First-principles data

| Compound | Symmetry | Functional | Remark | Magnetic moment [μ_B/atom] | expt. |
|---|---|---|---|---|---|
| SnIn2HgP4 | I-42m, no. 121 | HSE06 hybrid DFT | - | 0.0 | - |
| Ce2GeN4 | Fd-3m | r2SCAN meta-GGA | - | 0.0 | - |
| linnaeite (Co3S4) | - | r2SCAN meta-GGA | - | 0.0 | - |
| AlB4P4N | R3m, no. 160 | r2SCAN meta-GGA | - | 0.0 | - |
| NiFe2Si | Fm-3m, no. 225 | OFR2 | - | 0.8 | NiFe2Si (inverse Heusler, Hg2CuTi type, F-43m): saturation moment per atom 1.025 μB (SQUID magnetometry) |
| MgSc4N4 | I4/mmm | r2SCAN meta-GGA | - | 0.0 | - |
| AlTbB4 | P6/mmm, no. 191 | r2SCAN meta-GGA | 4f moments left out | 0.0 | - |
| W6VO12 | R-3, no. 148 | r2SCANh | - | 0.0 | - |
| InAgTl2Sb2Te2Se4 | C2/m, no. 12 | r2SCAN meta-GGA | - | 0.0 | - |
| SnLa3O2 | I4/mmm, no. 139 | r2SCAN+rVV10 | - | 0.0 | - |
| WHfK2O6 | Fm-3m, no. 225 | r2SCAN+rVV10 | - | 0.0 | - |
| NiTaVO6 | C2/m | r2SCAN meta-GGA | - | 0.0 | - |
| Ga2MgS4 | R-3m, no. 166 | HSE06+D3 | - | 0.0 | - |
| scheelite-type CeGeO4 | - | HSE06 hybrid DFT | - | 0.0 | - |
| Ni2Bi3Sb3O14 | C2, no. 5 | r2SCAN+U | - | 0.0 | - |
| TcMo | Pm-3m, no. 221 | r2SCAN meta-GGA | - | 0.0 | - |